DFT results

zinc-blende ZnS [F-43m], -1.6% uniaxial strain along [111] by GW (G0W0@PBEsol) => computed smallest direct gap 3.326 eV; vs observed: unstrained ZnS (F-43m): band gap = 3.7 eV (295 K, optical transmission)
rock-salt PbTe [Fm-3m], at 3 GPa by HSE => computed smallest direct gap 0.930 eV; vs observed: PbTe (rocksalt, Fm-3m) at ambient pressure: smallest direct gap = 0.32 eV (300 K, direct)